First-principles data

Calculations on Zn$_{2}$Mn$_{2}$SeTe$_{3}$ (space group P3m1) with SevenNet-l3i5 (machine-learned potential) yield a formation enthalpy of -0.2 eV per atom.

With DFT-PBEsol, we obtain for Ga$_{3}$As$_{2}$N (space group Cc) (at the lattice parameters of Ga$_{3}$P$_{2}$N) a computed lowest direct bandgap of 0.707 eV.

Calculations on r-boron nitride with r²SCAN+rVV10 yield a Hill-averaged shear modulus G$_{H}$ of 101.9 GPa, a polycrystalline Young's modulus (Hill) of 248.1 GPa, a C11 of 933.7 GPa, a C12 of 203.2 GPa and a C13 of -0.77 GPa. In the lab, BN (cubic, F-43m) shows a shear modulus of 405 GPa (polycrystal, 298 K). In the lab, BN (phase not stated) shows a Young's modulus of 85.5 GPa (ceramic, 298 K, parallel to grain).

Calculations on Al$_{2}$AsBi (space group P3m1) with PBEsol+D3 yield a lowest optical-branch frequency at the BZ center (negative for an imaginary mode) of 40.50 cm^-1.

Calculations on Al$_{6}$PAs$_{5}$ (space group Pm) with DFT (LDA) yield a computed lowest direct bandgap of 1.328 eV.

With DFT-PBE, we obtain for PZT 50/50 (Pb$_{2}$ZrTiO$_{6}$) (space group R3m) a hole effective mass (harmonic mean over directions) of 0.632 m_e.

With DFT-PBE, we obtain for Ga$_{2}$AlAs$_{3}$ (space group Imm2) (-0.8% strain applied along the [010] axis) a volume per atom of 24 Å3/atom.

Calculations on In3AsSb2 (space group Imm2) with DFT-PBEsol yield a volume per atom of 32 Å3/atom.

With DFT-PBEsol, we obtain for NaTiNBr (space group R3m) a calculated density of 4.326 g/cm3, a nearest-neighbor distance averaged over all atoms of 2.356 angstrom, a lattice parameter a of 3.307 angstrom, a c-axis lattice parameter of 20.04 angstrom and an average Br-site bond length (15 nearest neighbors) of 3.136 angstrom.

Calculations on GeSi$_{4}$ (space group R3m) (+3% strain applied along the [0001] axis) with DFT (LDA) yield an electron band mass of 0.28 m_e.

With DFT-PBEsol, we obtain for tetragonal barium titanate (space group P4mm) (external pressure of 2 GPa) a computed lowest direct bandgap of 2.174 eV. In the lab, BaTiO3 (P4mm) at ambient pressure shows a smallest direct gap of 3.05 eV (298 K, optical absorption).

Calculations on GaB4As5 (space group Cm) with DFT-r2SCAN yield a hole effective mass (harmonic mean over directions) of 0.233 m_e.

With Tersoff (force field), we obtain for SC16 gallium arsenide (external pressure of 3 GPa) a volume per atom of 20 Å3/atom. Measurements on GaAs (F-43m) at ambient pressure find a volume of 22.59 Å³/atom (diffraction).

Calculations on B1 cesium fluoride (+1% isotropic strain within the (001) plane) with GW (G0W0 from PBE) yield a computed band-gap energy of 8.2 eV. Experiment gives unstrained CsF (Fm-3m) a band gap of 10.0 eV.

With DFT-PBE, we obtain for fluorite cadmium fluoride (-2% isotropic strain within the (111) plane) a lattice parameter a of 5.476 angstrom, a calculated density of 6.093 g/cm3, a nearest-neighbor distance averaged over all atoms of 2.348 angstrom, a min. Cd–1NN distance of 2.348 angstrom, a largest Cd–ligand distance in the first coordination shell of 2.439 angstrom and a strain perpendicular to the (111) plane of 3.095 %. As measured, unstrained CdF2 (Fm-3m) has a density of 6.382 g/cm³ (293 K). As measured, unstrained CdF2 (cF12, Fm-3m) has a = 5.39 Å.

Calculations on zinc-blende SnGe (external pressure of 3 GPa) with DFT (LDA) yield a volume per atom of 27 Å3/atom.